- Cd3ZnS4 (space group P-43m, no. 215), on the lattice of Cd3ZnSe4: PBEsol nearest-neighbor distance averaged over all atoms 2.522 angstrom, mean distance between the sulfur site and the 4 closest atoms 2.588 angstrom
- Al4As3Sb (space group Amm2, no. 38): mBJ direction-averaged hole mass m_h (harmonic mean) 0.281 mₑ
- In2AsSb (space group P-4m2, no. 115), at 1.5 GPa: HSE06 theoretical bandgap energy 0.00 eV; vs measured: InAs0.50Sb0.50 (alloy, zinc blende, F-43m): band gap 0.11 eV (film, 5 K, magneto-infrared transmission)
- GdN (space group Fm-3m), -1.5% biaxial strain in the (001) plane: PBEsol magnetization M 3.50 μB per atom; vs measured: unstrained GdN (Fm-3m): saturation moment per atom 3.3 μB (0 K)
- NaAgO (space group P-43m, no. 215): SevenNet-l3i5 (machine-learned potential) mean atomic volume 15.3 Å3/atom; vs measured: NaAgO (I-4m2): volume 17.37 Å³/atom (diffraction)
- SiSn (space group Cm), +0.75% biaxial strain in the (001) plane: r2SCAN mean atomic volume 27.2 Å3/atom
- Ca2TiNbO6 (space group Pmm2, no. 25): PBEsol mass density 4.335 g/cm³, nearest-neighbor distance averaged over all atoms 2.039 angstrom, length of lattice vector a 3.930 angstrom, b-axis length 7.854 angstrom, c 3.933 angstrom, mean distance between the titanium site and the 5 closest atoms 1.946 angstrom
- HfCoPdSi2 (space group I-4m2, no. 119): MACE-MPA-0 (machine-learned potential) lowest zone-center optical phonon frequency (negative if imaginary) 88.11 cm⁻¹
- SnSi2O6 (space group C222), -0.8% biaxial strain in the (001) plane: PBEsol E_strained − E_unstrained 0.678 meV/atom, half-trace of the in-plane stress tensor (compression negative) -0.707 GPa
- CuAu-ordered AlGaN2 (space group P-4m2, no. 115): PBEsol theoretical minimum direct band gap 2.798 eV
- NaFeNb2O6 (space group P4/mmm), at 2.5 GPa: PBEsol DOS within ~0.2 eV of E_F 0.673 states/eV per atom, spin polarization P close to the Fermi level -76.68 %, largest on-site spin moment 3.419 μB
- 4H-ZnS, started as P63mc (form 1): PBEsol formation energy -0.83 eV/atom; vs measured: ZnS (zinc blende, F-43m): formation enthalpy -49.2 kcal/mol (298 K)